First-principles data

| Crystal | Space group | System | Theory | Remark | Result | experiment |
|---|---|---|---|---|---|---|
| Na2TlPS4 | I-42m | - | HSE | - | volume 25 Å³ per atom | - |
| 4H-Ag | P63/mmc | -2% uniaxial strain along [0001] | mBEEF | doubtful: the k-mesh, or the interpolation on it, may be too coarse | energy relative to the unstrained cell 2.101 meV/atom; uniaxial stress, positive in tension -1.959 GPa | - |
| NiNb$_{3}$O$_{8}$ | Cm | - | r²SCAN | - | density 4.925 g/cm³; mean distance to the nearest neighbour 1.915 Å; lattice constant a 12.33 Å; lattice constant b 3.964 Å; lattice constant c 6.709 Å; β of the conventional cell 106.8 ° | - |
| α-boron oxide | P3$_{1}$21 | initialized in the P31 phase | PBEsol+D3(BJ) | - | energy relative to the P3121 structure 0.00 meV/atom | - |
| dicalcium aluminate | Ima2 | at 4 GPa | PBEsol0 | - | calculated band gap 6.1 eV | - |
| TlRbLi2Te2 | P4mm | - | r²SCAN | without LO-TO splitting | highest zone-center phonon frequency 321 cm⁻¹ | - |
| Ba5P4 | Cmce | - | GGA-PBEsol | - | volume 31 Å³ per atom | Ba5P4 (Pnma): volume = 32.10 Å³/atom (diffraction) |
| FeRuSrO$_{6}$ | P$\bar{3}$1c | - | r²SCAN | - | net magnetic moment 0.7 μB per atom | - |
| RaP$_{2}$O$_{6}$ | P$\bar{3}$1m | lattice fixed to that of RaAs$_{2}$O$_{6}$ | HSE | - | elastic constant C33 141.6 GPa; elastic constant C44 39.41 GPa; Poisson's ratio (Hill average) 0.185; longitudinal speed of sound in a polycrystal 5.608 km/s; transverse speed of sound in a polycrystal 3.486 km/s; elastic Debye temperature 475.1 K | - |
| In$_{2}$Au$_{6}$Pd | C2/m | - | SevenNet-l3i5 (machine-learned potential) | - | bulk modulus 115 GPa | - |
| CrFrSe$_{2}$ | R$\bar{3}$m | - | DD-r2SCANH | - | net magnetic moment 0.8 μB per atom | - |
| PdRbCsGe$_{2}$ | P$\bar{6}$m2 | - | r²SCAN | - | lowest optical phonon at the zone centre (negative if imaginary) 15.32 cm⁻¹ | - |
| GaCoFeV | F$\bar{4}$3m | -1.6% [001] uniaxial strain | MS1 | - | volume 12 Å³ per atom | - |
| SbIn3Se6 | P21/m | - | HSE | - | calculated smallest direct gap 1.720 eV | - |
| ordered In$_{0.8}$Ga$_{0.2}$P | I$\bar{4}$ | - | DFT-LDA | - | hole mass (harmonic mean over directions) 0.127 m_e; shear modulus (Hill average) 37.65 GPa; Young's modulus (Hill average) 96.69 GPa; elastic constant C11 116.5 GPa; elastic constant C12 49.32 GPa | - |
| Ge$_{3}$As$_{2}$Sb | C2/m | (001) in-plane biaxial strain of +3% | optPBE-vdW | - | volume 28 Å³ per atom | - |
| Al$_{4}$CdSb$_{4}$Se | R3m | - | GGA-PBEsol | - | volume 29 Å³ per atom | - |
| Mg$_{3}$S$_{2}$Te | P$\bar{3}$m1 | uniaxial ε_[11$\bar{2}$0] = -3%, ε$_{⊥}$ = 0 | CHGNet 0.3.0 (machine-learned potential) | - | energy relative to the unstrained cell 5.426 meV/atom; uniaxial stress, positive in tension -2.862 GPa | - |
| Mo7Co | R-3m | - | DFT-LDA | not the ground state | density of states within about 0.2 eV of the Fermi level 1.068 states/eV per atom; spin polarisation near the Fermi level -12.98 %; largest spin moment on one atom 1.216 μB | - |
| Au8InSn2 | C2/m | -2.25% biaxial strain in the (001) plane | HSE | - | density of states within about 0.4 eV of the Fermi level 0.286 states/eV per atom | - |
| N-niobium pentoxide | C2/m | - | HISS | - | calculated band gap 3.9 eV | Nb2O5 (phase not stated): band gap = 3.49 eV (approximate) |
| RuFe2ZnC | P4/mmm | at 10 GPa | r²SCAN | - | volume 11 Å³ per atom | - |
| SnIn$_{7}$Pt$_{4}$Rh$_{2}$ | Pm | -0.8% [100] uniaxial strain | GGA-PBEsol | - | volume 20 Å³ per atom | - |
| SnAu$_{14}$Mn | P4/mmm | - | MACE-MPA-0 (machine-learned potential) | - | elastic constant C44 23.72 GPa; Poisson's ratio (Hill average) 0.438; longitudinal speed of sound in a polycrystal 2.917 km/s; transverse speed of sound in a polycrystal 0.972 km/s; elastic Debye temperature 124.9 K | - |
| strontium orthogermanate | I4/mmm | - | TM | - | volume 13 Å³ per atom | - |
| Ga$_{2}$Fe$_{6}$N | P4/mmm | - | PBEsol+DMFT | - | largest lasting moment of a d shell in the paramagnet 1.689 μB; largest instantaneous moment of a d shell 2.276 μB | - |
| Ni$_{3}$PdZr$_{2}$HfSb$_{4}$ | Pm | - | GGA-PBEsol | - | density of states within about 0.4 eV of the Fermi level 0.494 states/eV per atom | - |
| TiHgCu$_{2}$S$_{4}$ | I$\bar{4}$2m | +1.5% [100] uniaxial strain | HSE | doubtful: two programs disagree under PBEsol | hole mass (harmonic mean over directions) 0.907 m_e | - |
| C$_{6}$H$_{14}$O$_{5}$ | C2 | at 4.5 GPa | r2SCAN+rVV10 | - | mean electron effective mass 2.69 electron masses | - |
| C$_{6}$H$_{6}$In$_{2}$F$_{2}$O$_{4}$ | P$\bar{1}$ | at 1 GPa | PET-OMAD-S+D3(BJ) (machine-learned potential) | - | volume 10 Å³ per atom | - |
| MnCu4Cd5 | P4/mmm | - | GGA-PBEsol | - | net magnetic moment 0.4 μB per atom | - |
| PbCO3 | Pmmn | - | r2SCAN+rVV10 | - | lattice constant a 5.075 Å; lattice constant b 5.236 Å; lattice constant c 4.533 Å; density 7.368 g/cm³; mean distance to the nearest neighbour 1.560 Å | PbCO3 (cerussite, aragonite type, Pnma): density = 6.55 g/cm³ (specific gravity) |